Calculated properties

rev-vdW-DF2 predicts that TaWSe4 (space group P-6m2) has a DOS within ~0.2 eV of EF of 0.442 states/eV per atom.
WC predicts that ordered HgS0.5Se0.5 (space group Amm2) has a DOS within ~0.2 eV of EF of 0.379 states/eV per atom and a ⟨vF⟩ of 6.278 10⁵ m/s.
RPBE gives Li2AlGa2As (space group P3m1) (-1.5% biaxial strain in the (10-10) plane) a DOS within ~0.2 eV of EF of 0.187 states/eV per atom.
GGA-PBEsol predicts that gold has a DOS within ~0.2 eV of EF of 0.285 states/eV per atom, a ⟨vF⟩ of 13.36 10⁵ m/s, a G_VRH of 25.55 GPa, a Young's modulus E in the Hill approximation of 73.09 GPa, a second-order elastic constant C11 of 193.3 GPa and a second-order elastic constant C12 of 165.0 GPa. When it is measured, the shear modulus is 28 GPa (fcc, 293 K), the Young's modulus is 78 GPa (fcc), the C11 is 192.44 GPa (single crystal, 296.5 K) and the C12 is 163 GPa (single crystal, 300 K).
GGA-PBE gives B2 CoHf (space group Pm-3m) (remark: doubtful) a DOS within ~0.2 eV of EF of 0.732 states/eV per atom and a spin polarization around the Fermi energy of 15.39 %.
GGA-PBE gives Pt3Cd3Sn2 (space group Pmm2) (+2% (001) biaxial strain) (remark: doubtful) a DOS within ~0.2 eV of EF of 0.355 states/eV per atom.
GGA-PBEsol gives ZrTaCN (space group P3m1) ((0001) biaxial strain, ε∥ = -1.5%, ε⊥ = 0) a DOS within ~0.2 eV of EF of 0.226 states/eV per atom and a ⟨vF⟩ of 5.473 10⁵ m/s.
rSCAN gives Hf6NiSb2 (space group P-62m) (-0.5% (0001) biaxial strain) a DOS within ~0.2 eV of EF of 0.541 states/eV per atom.
GGA-PBE predicts that Sr2TiRuO6 (space group I4/m) (+2.4% (001) biaxial strain) has a DOS within ~0.2 eV of EF of 0.253 states/eV per atom, a spin polarization around the Fermi energy of -78.28 %, a largest local spin magnetic moment μ_spin of 1.373 μ_B, a total energy per atom referenced to zero strain of 12.22 meV per atom and a half-trace of the in-plane stress tensor (compression negative) of 6.766 GPa.
SCAN gives Sn4C3Ge (space group P3m1) a DOS within ~0.2 eV of EF of 0.229 states/eV per atom.
GGA-PBE predicts that ordered In0.5Ga0.5As (space group R-3m) has a DOS within ~0.2 eV of EF of 0.540 states/eV per atom.
GGA-PBE predicts that Zn2Al5 (space group C2/m) (+1.5% (001) biaxial strain) has a DOS within ~0.2 eV of EF of 0.377 states/eV per atom and a half-trace of the in-plane stress tensor (compression negative) of 1.767 GPa.
MS2 predicts that KPdIn (space group F-43m) (under 4.5 GPa pressure) has a DOS within ~0.2 eV of EF of 0.502 states/eV per atom.
r²SCAN gives Ni6MgAlC2 (space group P4/mmm) a DOS within ~0.2 eV of EF of 0.524 states/eV per atom.
vdW-DF-cx gives Cr3Fe3Sn2 (space group P-6m2) (-2% uniaxial strain along [0001]) a DOS within ~0.2 eV of EF of 0.754 states/eV per atom, a spin polarization around the Fermi energy of 17.87 % and a largest local spin magnetic moment μ_spin of 2.115 μ_B.
RPBE predicts that Zr2Ni (space group I4/mcm) (under 4.5 GPa pressure) has a DOS within ~0.2 eV of EF of 0.981 states/eV per atom.
PW91 gives ScSn3Si4 (space group Pm-3m) ((001) biaxial strain, ε∥ = +1.5%, ε⊥ = 0) a DOS within ~0.2 eV of EF of 0.625 states/eV per atom.
GGA-PBEsol predicts that Ru5Cu3 (space group Im-3m) has a DOS within ~0.2 eV of EF of 1.489 states/eV per atom, a spin polarization around the Fermi energy of 48.33 % and a largest local spin magnetic moment μ_spin of 1.159 μ_B.
AM05 gives HfCo2 (space group Fd-3m) (-1% biaxial strain in the (001) plane) a DOS within ~0.2 eV of EF of 1.333 states/eV per atom, a spin polarization around the Fermi energy of -0.65 % and a largest local spin magnetic moment μ_spin of 0.250 μ_B.
GGA-PBEsol gives ordered Hf0.5Zr0.5N (space group P-6m2) (ε_[0001] = +3.6%, uniaxial) a DOS within ~0.2 eV of EF of 0.322 states/eV per atom, a total energy per atom referenced to zero strain of 22.97 meV per atom and a σ (uniaxial, tension positive) of 17.06 GPa.
PW91 predicts that WRuIrCo (space group Pmmm) has a DOS within ~0.2 eV of EF of 0.524 states/eV per atom and a ⟨vF⟩ of 4.725 10⁵ m/s.
GGA-PBEsol predicts that GeIn (space group Pm-3m) has a DOS within ~0.2 eV of EF of 0.491 states/eV per atom, a ⟨vF⟩ of 12.39 10⁵ m/s, a second-order elastic constant C11 of 52.00 GPa, a second-order elastic constant C12 of 64.69 GPa and a second-order elastic constant C44 of 13.61 GPa.
r²SCAN predicts that PdCoOS (space group R3m) (remark: doubtful) has a DOS within ~0.2 eV of EF of 0.240 states/eV per atom.
LDA predicts that CdI2-type FeBr2 (space group P-3m1) (+2% uniaxial strain along [11-20], other dimensions held) has a DOS within ~0.2 eV of EF of 1.096 states/eV per atom, a ⟨vF⟩ of 0.993 10⁵ m/s, a spin polarization around the Fermi energy of -100 %, a largest local spin magnetic moment μ_spin of 3.439 μ_B, a total energy per atom referenced to zero strain of 2.296 meV per atom and a σ (uniaxial, tension positive) of 1.506 GPa. Experimentally, unstrained FeBr2 (hexagonal, P-3m1) has an ordered moment of 4.4 μB (for Fe, neutron diffraction).
LDA (VWN) gives LiCu (space group R-3m) a DOS within ~0.2 eV of EF of 0.339 states/eV per atom and a ⟨vF⟩ of 8.904 10⁵ m/s.
GGA-PBE gives NbPtTe4 (space group P2/m) a DOS within ~0.2 eV of EF of 0.616 states/eV per atom.
r²SCAN gives Fe2Ni5 (space group R-3m) (+1.5% (11-20) biaxial strain) a DOS within ~0.2 eV of EF of 0.922 states/eV per atom, a spin polarization around the Fermi energy of -69.90 % and a largest local spin magnetic moment μ_spin of 2.810 μ_B.
LDA predicts that WHfSSe3 (space group P3m1) has a DOS within ~0.2 eV of EF of 0.179 states/eV per atom.
GGA-PBEsol gives Fe4Co3Pt (space group Im-3m) a DOS within ~0.2 eV of EF of 1.089 states/eV per atom, a spin polarization around the Fermi energy of -71.28 %, a G_VRH of 56.29 GPa, a Young's modulus E in the Hill approximation of 155.6 GPa, a second-order elastic constant C11 of 234.2 GPa and a second-order elastic constant C12 of 213.6 GPa.
r2SCAN+rVV10 predicts that a sheet of TiSSe has a DOS within ~0.2 eV of EF of 0.171 states/eV per atom.
vdW-DF gives Pt2Pd2GeSi3 (space group Pm) (+1% biaxial strain in the (001) plane) a DOS within ~0.2 eV of EF of 0.272 states/eV per atom.
GGA-PBE gives NiAl2 (space group I4/mmm) (+2.25% shear, axes [001] and [100]) a DOS within ~0.2 eV of EF of 0.259 states/eV per atom, a ⟨vF⟩ of 8.126 10⁵ m/s, a total energy per atom referenced to zero strain of 2.275 meV per atom and a shearing stress of 2.388 GPa.